We ran DFT (PBE) on ZnHgSb [P4/nmm] (at the lattice parameters of NaZnSb) and found that its D(E) averaged from about 0.2 eV below to about 0.2 eV above EF is 0.453 states/eV per atom.
When cubic SrTiO3 [Pm-3m] is calculated with MS2, the computed minimum direct energy gap is 2.611 eV. In experiments on it, the smallest direct gap is 3.75 eV (cubic perovskite, Γ-Γ).
When AlInO₃ [I4/mcm] is calculated with GW (G₀W₀@PBE), the computed bandgap is 1.6 eV.
We ran DFT (PBEsol) on TaW2Mo [P2/m] and found that its formation energy from the elements is -0.1 eV/atom.
When VN [P4/nmm] is calculated with vdW-DF-cx, the atomic volume is 9 Å3/atom. As measured, VN (Fm-3m) has a volume of 8.79 Å³/atom (diffraction).
When Nb₂Zr₂HfN₅ [Cm] (ε_[010] = -1.5%, uniaxial) is calculated with DFT (PBEsol), the lattice constant a is 10.56 Å, the b-axis length is 3.109 Å, the lattice parameter c is 7.832 Å, the D_calc is 9.204 g/cc, the average nearest-neighbor distance ⟨dNN⟩ is 2.190 Å and the shortest Hf–neighbor distance in the first coordination shell is 2.155 Å.
When Zn₂Cd₃CaO₆ [P3m1] is calculated with MACE-MPA-0 (machine-learned potential), the G_VRH is 21.03 GPa, the Hill Young's modulus EH is 58.61 GPa, the C11 is 119.2 GPa, the C12 is 74.29 GPa, the C13 is 75.29 GPa and the C33 is 143.3 GPa.
When NbPI [P-6m2] (at 1.5 GPa) is calculated with optB88-vdW, the D(E) averaged from about 0.2 eV below to about 0.2 eV above EF is 0.631 states/eV per atom.
We ran rSCAN on CrInCN [P4/mmm] (at the lattice parameters of InTiCN) and found that its computed bandgap is 0.0 eV.
We ran DFT (PBE) on Al₂Sc₃YN₆ [Cm] (ε_[001] = -0.5%, uniaxial) and found that its me* is 0.30 m₀.
When Ag₂Ir₃Ru₅ [Cmmm] is calculated with PET-OMat-S (machine-learned potential), the frequency of the lowest Γ-point optical mode (negative values denote imaginary frequencies) is 66.60 cm^-1.
When NbTaCN [P3m1] (ε_[0001] = -0.75%, uniaxial) is calculated with DFT (PBEsol), the D(E) averaged from about 0.2 eV below to about 0.2 eV above EF is 0.617 states/eV per atom, the Fermi velocity averaged over the Fermi surface is 3.741 10⁵ m/s, the strain-induced change in total energy is 0.695 meV per atom and the σ_uniaxial (tensile > 0) is -1.617 GPa.
When Al₅P₄As [Imm2] (ε_[100] = -2%, uniaxial) is calculated with DFT (PBEsol), the distance from As to its farthest first-shell neighbor is 2.447 Å and the mean transverse strain ε_trans is 0.520 %.
We ran MACE-MPA-0 (machine-learned potential) on SnPbAu₂S₅ [P3m1] (remark: doubtful: it includes the strain energy of another functional's geometry) and found that its formation energy from the elements is -0.1 eV/atom.
When WHf₂ [Cmmm] (ε_[010] = +1.2%, uniaxial) is calculated with DFT (PBEsol), the lattice constant a is 3.277 Å, the b-axis length is 14.57 Å, the lattice parameter c is 4.786 Å, the D_calc is 15.72 g/cc, the average nearest-neighbor distance ⟨dNN⟩ is 2.812 Å and the shortest W–neighbor distance in the first coordination shell is 2.639 Å.
When TaPb₂AlO₆ [Pmm2] (at the lattice parameters of ScPb₂TaO₆) is calculated with DFT (PBE), the computed minimum direct energy gap is 2.709 eV.
When PtCo₂Fe [P2/m] is calculated with DFT (PBEsol), the D(E) averaged from about 0.2 eV below to about 0.2 eV above EF is 0.911 states/eV per atom, the Fermi velocity averaged over the Fermi surface is 2.976 10⁵ m/s, the spin polarization near EF is -59.50 % and the highest spin moment of any atom is 2.660 Bohr magnetons.
We ran GW (G₀W₀@LDA) on fluorite CdF₂ (under biaxial strain of +0.8% in the (111) plane) and found that its computed bandgap is 5.6 eV. In the lab, unstrained CdF2 (cubic fluorite, Fm-3m) shows a band gap of 8.0 eV.
When W₂S₃Se [P3m1] is calculated with rVV10, the D_calc is 7.803 g/cc, the average nearest-neighbor distance ⟨dNN⟩ is 2.464 Å, the lattice constant a is 3.247 Å, the lattice parameter c is 12.65 Å and the average nearest-neighbor distance at the 6-coordinate W site is 2.474 Å.
We ran DFT-LDA on AlB2-type TiB₂ and found that its atomic volume is 8 Å3/atom. As measured, TiB2 (P6/mmm) has a volume of 8.59 Å³/atom (diffraction).
We ran DFT (PBEsol) on ZrHfSi₂O₈ [I4̄m2] and found that its hole eff. mass (directional harmonic avg.) is 2.381 m₀.
We ran PET-MAD-S 1.6 (machine-learned potential) on Zr₂TiHfO₈ [P4̄2m] (+3% [001] uniaxial strain, lateral dimensions fixed) and found that its strain-induced change in total energy is 9.398 meV per atom and its σ_uniaxial (tensile > 0) is 8.363 GPa.
We ran DFT (PBE) on Mg₆STe₅ [Cm] and found that its average nearest-neighbor distance at the 4-coordinate Mg site is 2.762 Å.
We ran DFT (PBE) on InTaScC [P6̄m2] (remark: doubtful: it includes the strain energy of another functional's geometry) and found that its formation energy from the elements is -0.6 eV/atom.
When In₂GeS [R3m] is calculated with SevenNet-0 (machine-learned potential), the formation energy from the elements is -0.2 eV/atom.
We ran DFT (PBEsol) on tetragonal ZrOS [P4/nmm] (+3% uniaxial strain along [110]) and found that its frequency of the lowest Γ-point optical mode (negative values denote imaginary frequencies) is 162.5 cm^-1.
When 2H-WTe2 [P63/mmc] is calculated with DFT-LDA, the formation energy from the elements is 0.0 eV/atom. Experiment gives WTe2 (Pmn21) a formation enthalpy of -38 kJ/mol, or -0.131 eV/atom (single crystal, 298.15 K, fluorine combustion calorimetry).
We ran PET-OMAD-S (machine-learned potential) on Ga₃In₃PSb₅ [Cm] (remark: without LO-TO splitting) and found that its maximum zone-center phonon frequency (no LO-TO splitting) is 320 cm^-1.
We ran LAK on Pt5Pd3Si8 [Pm] (at 1.5 GPa) and found that its D(E) averaged from about 0.4 eV below to about 0.4 eV above EF is 0.231 states/eV per atom.
We ran GFN1-xTB (tight binding) on c-TiS₂ (under biaxial strain of +2.25% in the (001) plane) (remark: without LO-TO splitting) and found that its maximum zone-center phonon frequency (no LO-TO splitting) is 329 cm^-1.
When an isolated sheet of GaInS₂ (at the lattice parameters of InGaSe₂) is calculated with r2SCAN meta-GGA (remark: doubtful), the electron affinity χ is 4.9 eV.
We ran r2SCAN meta-GGA on ScCs₃Cl₆ [Fm3̄m] (at the lattice parameters of Rb₃ScCl₆) and found that its computed bandgap is 4.8 eV.